Within PBE+D3, kesterite CZTS is found to have a computed largest energy gap near the Fermi level of 0.469 eV and a computed HOMO-LUMO energy gap ΔEHL of 0.249 eV. Within DFT (r2SCAN), a neutral missing Ag atom (v_Ag) in rock-salt silver chloride in Fm-3m, cubic (cell size N_atoms = 32) is found to have a computed largest energy gap near the Fermi level of 1.625 eV and a computed HOMO-LUMO energy gap ΔEHL of 0.000 eV. In experiments on undoped AgCl (Fm-3m), the band gap is 3.2 eV (298 K). Within PBEsol+D3(BJ), a neutral missing Bi atom (v_Bi) in demicheleite-(I) (bismuth sulfoiodide) in Pnma, orthorhombic (cell size N_atoms = 24) (remark: doubtful: it relaxed to a cell whose proportions differ from the given one's by over 8%) is found to have a computed largest energy gap near the Fermi level of 0.608 eV and a computed HOMO-LUMO energy gap ΔEHL of 0.000 eV. As measured, undoped BiSI (Pnma) has a band gap of 1.63 eV (band-edge photoluminescence peak at room temperature). Within HSEsol, rhombohedral B4C in R-3m is found to have a computed largest energy gap near the Fermi level of 2.520 eV and a computed HOMO-LUMO energy gap ΔEHL of 2.520 eV. When B4C (R-3m) is measured, the band gap is 2.09 eV (optical measurements).